Calculated properties

Q: What does PBEsol give for a (0001)-oriented hexagonal Sn2W surface [P6222, hexagonal] (10.0 Å film) (remark: doubtful: it includes the strain energy of another functional's geometry)?
A: The specific surface energy is 1.1 J m-2.

Task: estimate the PBEsol result for Cd substituting for Li in LiAg3O2 [Ibam] (1 in 4).
Answer: substitution energy E_sub 2.5 eV

As measured, K (Im-3m) has a volume of 71.77 Å³/atom (66 K, diffraction).
Q: What does PBE give for cubic potassium [Im-3m, cubic]?
A: The V/N is 72 Å^3/atom.

Q: What does r2SCAN give for a (110)-oriented half-Heusler BiCoZr surface (4.4 Å film)?
A: The ionization potential is 4.0 eV.

Q: What does PBE give for O replacing N in hexagonal WHfN2 [P-6m2, hexagonal] (12.5% O)?
A: The density of states within about 0.4 eV of the Fermi energy is 0.301 states/eV per atom.

Q: What does LDA give for a (010)-oriented orthorhombic TiZrSi4 surface [Pmmn, orthorhombic] (7.2 Å film)?
A: The specific surface energy is 1.9 J m-2.

As measured, Al0.5In0.5N (alloy, wurtzite, P63mc) has an optical gap of 2.56 eV (film, sputtered on sapphire, degenerate n-type 10^20-10^21 cm-3, Burstein-Moss shifted).
Task: estimate the HSE06@PBE result for trigonal AlInN2 [P3m1, trigonal].
Answer: calculated E_gap 1.9 eV

Q: What does PBEsol give for a (100)-oriented orthorhombic Cd5S4Se surface [Imm2, orthorhombic] (6.2 Å film)?
A: The ionization potential is 5.8 eV.

Q: What does r2SCAN+D3(BJ) give for the (10-10) surface of wurtzite AlN [P63mc] (13.5 Å film) (remark: doubtful: it includes the strain energy of another functional's geometry)?
A: The specific surface energy is 2.7 J m-2.

Q: What does MEAM (force field) give for the (001) surface of Fe4Co [I4/mmm] (7.1 Å film)?
A: The specific surface energy is 2.5 J m-2.

Q: What does PBE+D3(BJ) give for a sheet of Sb3GaSe4Te2 [Cm] (1 layer) (remark: doubtful)?
A: The CBM depth below vacuum is 4.3 eV.

Task: estimate the r2SCAN result for the (110) surface of LaPtGe [I41md] (4.6 Å film).
Answer: vacuum work function 3.0 eV